RhPdO2 in R-3m, no. 166 / AM05 / volume: 12 Å^3/atom
PtCoSi in P4/nmm, no. 129 / r²SCAN / volume: 13 Å^3/atom
TiMoCu in P4/nmm, no. 129 / PET-OMat-S (machine-learned potential) / volume: 15 Å^3/atom
CuAl3 in Pm-3n, no. 223 / GGA-PBEsol / volume: 15 Å^3/atom
Cs3RbTe2 in P-4m2, -1.5% biaxial strain in the (001) plane / LDA / volume: 51 Å^3/atom
La2Rh3Ge in R-3m, -1.5% biaxial strain in the (0001) plane / HSE06 / volume: 18 Å^3/atom
Ag2CdSnS4 in I-42m / PET-MAD-S 1.6+D3(BJ) (machine-learned potential) / volume: 24 Å^3/atom
silicon carbide (SiC) in P3m1, no. 156, (11-20) plane strained biaxially by +3% / Tersoff (force field) / volume: 11 Å^3/atom; vs measured: unstrained SiC (R3m): volume = 10.33 Å³/atom (diffraction)
SnTi2Se6 in R-3, no. 148 / HSE06+D3(BJ) / volume: 22 Å^3/atom
ZrIr2Zn in P4/mmm, no. 123, (110) plane strained biaxially by +0.75% / LDA / volume: 15 Å^3/atom
BaCd2N2 in P-3m1, no. 164 / LDA / volume: 17 Å^3/atom
VCu in Cmmm, no. 65 / LDA / volume: 12 Å^3/atom
antiperovskite Ti3InN / r²SCAN / volume: 15 Å^3/atom
SrO3 in Aea2, no. 41 / HSE06 / volume: 14 Å^3/atom
Zn7S2Se3Te2 in R3m, no. 160 / HSE12s / volume: 24 Å^3/atom
Mo2CrMn3 in R-3m, +0.5% biaxial strain in the (0001) plane / r²SCAN / volume: 12 Å^3/atom